First-principles data

| Compound | Symmetry | System | Functional | Remark | Result | experiment |
|---|---|---|---|---|---|---|
| ordered Mg0.5Zn0.5O | P-6m2 | +1% biaxial strain in the (10-10) plane | HSE06 | - | theoretical smallest direct gap 3.567 eV | Mg0.5Zn0.5O (alloy, P63mc): band gap = 4.5 eV (film) |
| NbRuSi | P-6m2 | +2% biaxial strain in the (10-10) plane | MS1 | - | density of states within about 0.2 eV of the Fermi level 0.514 states/eV per atom; mean Fermi velocity 5.420 10⁵ m/s; energy relative to the unstrained cell 13.53 meV/atom; mean in-plane stress, positive in tension 7.329 GPa | - |
| In3GaPSb3 | R3m | at 1.5 GPa | r²SCAN | - | lowest optical phonon at the zone centre (negative if imaginary) 28.58 cm⁻¹ | - |
| V4GaGe | P4/mmm | -1% biaxial strain in the (001) plane | SevenNet-l3i5 (machine-learned potential) | - | volume 14 Å³ per atom | - |
| Pb6STe5 | P-3m1 | - | LDA | without LO-TO splitting | highest zone-center phonon 186 cm⁻¹ | - |
| MgTa2O6 | P42/mnm | - | HSE06+BSE | - | binding energy of the lowest direct exciton 0.448 eV; refractive index at 589 nm with excitons 2.320 | refractive index = 2.18 (along c, direct focusing in a polarizing microscope) |
| Ga2CS | I-42d | - | RPA@r²SCAN | - | formation energy -0.4 eV per atom | - |
| ordered Ga0.2Al0.8P | I-4 | -1.6% biaxial strain in the (001) plane | BEEF-vdW | - | volume 21 Å³ per atom | - |
| InZn | I41/amd | - | r²SCAN | - | density 7.413 g/cm³; mean distance to the nearest neighbour 2.963 Å; lattice constant a 4.191 Å; lattice constant c 9.194 Å; mean distance from the Zn site to its 12 nearest neighbours 3.061 Å | - |
| Ca4Cl3FAt4 | I-42m | - | DD-RSH-CAM | - | theoretical band gap 4.8 eV | - |
| Au3Sn6BiSb2 | C2/m | +0.75% uniaxial strain along [001] | r²SCAN | - | lowest optical phonon at the zone centre (negative if imaginary) 40.73 cm⁻¹ | - |
| TiCoPdGa | I-4m2 | at 4 GPa | rMS-RPBEl | - | volume 13 Å³ per atom | - |